We ran revTPSS on the neutral Si vacancy (site 1 of 2) in 6R-CaSi₂ [R-3m] (24-atom cell, Si-rich) (remark: doubtful: it includes the strain energy of another functional's geometry) and found that its ΔEf is 0.92 eV.
When the Zr₂NiS₄ (010) surface [Cm] (9.1 Å film) is calculated with r2SCAN+rVV10, the γ_surf is 1.16 J/m².
We ran HISS on chalcopyrite MgSiP₂ [I-42d] and found that its theoretical largest spacing between adjacent energy levels near the Fermi level is 2.291 eV and its theoretical E_gap (HOMO-LUMO) is 2.291 eV. Experimentally, it has a band gap of 2.34 eV (chalcopyrite, UV-vis-NIR transmittance).
When neutral antisite Hf on the Te sublattice (next to 1 Hf and 2 Zr) in a sheet of ordered Hf₀.₅Zr₀.₅STe (36-atom cell, from the pure elements) is calculated with PBEsol, the ΔEf is 3.57 eV.
When a Pd substitutional on Al in Al₆Ge₅ [R-3c] (1 in 24) is calculated with LDA (remark: doubtful: it includes the strain energy of another functional's geometry), the substitution energy is 0.12 eV.
When a Fe substitutional on Ir in Ca₂RuIrSn₄ [Amm2] (1 in 4) is calculated with SevenNet-0 (machine-learned potential) (remark: doubtful: it relaxed to a cell whose proportions differ from the given one's by over 8%), the substitution energy is 1.38 eV.
When ordered Pt₂AgSe₃.₅S₀.₅ [C2] (far pair) is calculated with TM, the average DOS within approximately ±0.4 eV of the Fermi level is 0.477 states/eV per atom.
When the Ca₃Ga₂O₆ (101) surface [I4/mmm] (3.7 Å film) is calculated with r2SCAN+D3(BJ)-ATM, the conduction band minimum below the vacuum level is 3.10 eV.
When a Rh substitutional on Co in Zr₄CoP [P4/mcc] (1 in 4) is calculated with LDA, the average DOS within approximately ±0.4 eV of the Fermi level is 0.993 states/eV per atom.
We ran PBEsol+DMFT on an As substitutional on P in MgCrP₂O₇ [C2] (12.5% As) and found that its largest long-lived d-shell local moment in the paramagnetic state is 3.928 Bohr magnetons and its highest instantaneous on-site magnetic moment of the d electrons is 3.967 Bohr magnetons.
When ordered Cu₂SiSe₂.₅S₀.₅ [Cm] is calculated with PET-OMAD-S (machine-learned potential), the aggregate shear-wave velocity VS is 2.415 km s⁻¹ and the θD^el is 298.5 K.
When RuRh₂ [I4/mmm] is calculated with HISS, the theoretical bandgap energy is 0.00 eV.
When the neutral O interstitial in MgHf₄In₅ [P4/mmm] (40-atom cell) is calculated with r2SCAN, the average DOS within approximately ±0.4 eV of the Fermi level is 0.480 states/eV per atom.
When LuAg4 [I4/m] is calculated with HSE06, the theoretical bandgap energy is 0.00 eV.
We ran r2SCAN on Pb₄SnS₂Se₃ [Cm] and found that its formation energy per atom is -0.62 eV/atom.
We ran PBEsol on Cd₄Zn₃S₇ [Imm2] and found that its bulk modulus B is 68 GPa.
We ran HISS on the SrNiF₆ (11-20) surface [R-3m] (3.6 Å film) and found that its E_vac − E_VBM is 11.65 eV.
When a Zn substitutional on Al (14-fold site) in IrCuAl₂ [Cmme] (1 in 24) is calculated with PBEsol, the average DOS within approximately ±0.4 eV of the Fermi level is 0.063 states/eV per atom.
We ran r2SCAN on Nb substituting for Ti (site 1 of 3) in Ti3Ta4VC4 [P3m1] (1 in 12) and found that its unit-cell parameter a is 3.065 Å, its lattice parameter c is 19.50 Å, its ⟨dNN⟩ (dopant site, 3-fold coordination) is 2.182 Å and its per-atom volume change ΔV/V0 is 0.261 %.
When Pt₃NiO₈ [R-3m] is calculated with HSE06 (remark: doubtful: it includes the strain energy of another functional's geometry), the formation energy per atom is -0.47 eV/atom.
When the SrLaIn (10-10) surface [P6₃/mmc] (9.7 Å film) is calculated with PET-MAD-S 1.6 (machine-learned potential), the γ_surf is 0.97 J/m².
When the Ta₈Pt (001) surface [Fmmm] (13.6 Å film) is calculated with HSE06, the electron work function is 4.81 eV.
We ran r2SCAN+D3(BJ) on ordered V₂Se₀.₇₅S₀.₂₅ [I4mm] and found that its mass density is 6.169 g cm⁻³, its average nearest-neighbor distance is 2.484 Å, its unit-cell parameter a is 4.398 Å, its lattice parameter c is 18.83 Å, its average bond length from Se to its 5 closest atoms is 2.527 Å and its average bond length from S to its 5 closest atoms is 2.390 Å.
We ran WC on the (110) surface of YWC2 [Pnma] (5.8 Å film) and found that its average DOS within approximately ±0.2 eV of the Fermi level is 0.363 states/eV per atom.